{"compound": "C8H8BrNO2", "space_group": "P21", "observed": "volume = 10.97 Å³/atom (296 K, diffraction)", "method": "rVV10", "volume [Å³ per atom]": 10}
{"compound": "CuFeGe", "space_group": "Cmcm", "method": "DFT (r2SCAN)", "calculated band gap [eV]": 0.0}
{"compound": "SnTi3", "space_group": "Pm-3m", "method": "hybrid DFT (HSE06)", "energy of formation [eV per atom]": -0.3}
{"compound": "HfZr2Mg3", "space_group": "I4/mmm", "system": "-1% biaxial strain in the (110) plane", "method": "DFT (r2SCAN)", "density of states within about 0.4 eV of the Fermi level [states/eV per atom]": 0.658, "energy relative to the unstrained cell [meV/atom]": 0.776, "mean in-plane stress, positive in tension [GPa]": -0.562}
{"compound": "TiHfCN", "space_group": "R3m", "method": "PET-OMAD-S (machine-learned potential)", "volume [Å³ per atom]": 11}
{"compound": "lead monotelluride", "space_group": "P63/mmc", "system": "starting prototype: wurtzite", "observed": "PbTe (cubic, Fm-3m): density = 8242 kg/m³ (300 K)", "method": "DFT (r2SCAN)", "density [g/cm³]": 6.456, "mean distance to the nearest neighbour [Å]": 3.175, "lattice constant a [Å]": 5.499, "lattice constant c [Å]": 6.575, "shortest distance from Pb to another atom [Å]": 3.175}
{"compound": "NbWMoS6", "space_group": "P3m1", "method": "rVV10", "bulk modulus [GPa]": 58}
{"compound": "RbSScSe", "space_group": "R3m", "system": "keeping the KScSSe lattice", "method": "SevenNet-l3i5 (machine-learned potential)", "bulk modulus [GPa]": 58}